Calculated properties

Rb2MnCl4 (rubidium tetrachloromanganate(II)) [I4/mmm] was studied in DFT-PBEsol, where its volume per atom equals 28.4 Å^3/atom. In experiments on Rb2MnCl4 (I4/mmm), the volume is 29.40 Å³/atom (diffraction). V2CSb [P63/mmc] was studied in DFT-HSE06, where its volume per atom equals 13.3 Å^3/atom. Within DFT-r2SCAN, YMn3Ga9 [C2/m] (remark: doubtful) is found to have a volume per atom of 16.1 Å^3/atom. Within MACE-MPA-0 (machine-learned potential), MnGaNO [Pca21] (remark: not the ground state) is found to have a volume per atom of 13.0 Å^3/atom. Within WC, PtPd2NiGe4 [Pm] (+3% [001] uniaxial strain) is found to have a volume per atom of 15.6 Å^3/atom. Within PET-MAD-S 1.6 (machine-learned potential), Fr2NiF6 [Fm-3m] ((001) plane strained biaxially by +0.75%) is found to have a volume per atom of 20.1 Å^3/atom. Pd3Co [P63/mmc] ((0001) plane strained biaxially by +1.5%) was studied in MEAM (force field), where its volume per atom equals 13.9 Å^3/atom. SnGe2SeTe2 [Immm] was studied in PET-OMat-S (machine-learned potential), where its volume per atom equals 27.4 Å^3/atom. Pb2SSe [R3m] was studied in rVV10, where its volume per atom equals 29.6 Å^3/atom. Within PET-OMat-S (machine-learned potential), Mn2Fe2Ni3 [R3m] (external pressure of 15 GPa) is found to have a volume per atom of 10.0 Å^3/atom. Within rev-vdW-DF2, N3Cl (chlorine azide) [Cmc21] (external pressure of 4 GPa) is found to have a volume per atom of 13.7 Å^3/atom. RuO4 (ruthenium(VIII) oxide) [C2/c] was studied in PET-MAD-S 1.6+D3(BJ) (machine-learned potential), where its volume per atom equals 15.2 Å^3/atom. Within DFT (LDA), Pt5InAl4 [P4/mmm] is found to have a volume per atom of 14.8 Å^3/atom. Cd2ZnS2Se [P3m1] (at 3 GPa) was studied in Stillinger-Weber (force field), where its volume per atom equals 23.0 Å^3/atom. Within DFT-HSE06, N-niobium(V) oxide ((001) plane strained biaxially by -1%) is found to have a volume per atom of 13.8 Å^3/atom. As measured, unstrained Nb2O5 (C2/c) has a volume of 11.91 Å³/atom (diffraction). InAl3BP5 [R3m] was studied in PET-MAD-S 1.6 (machine-learned potential), where its volume per atom equals 19.8 Å^3/atom.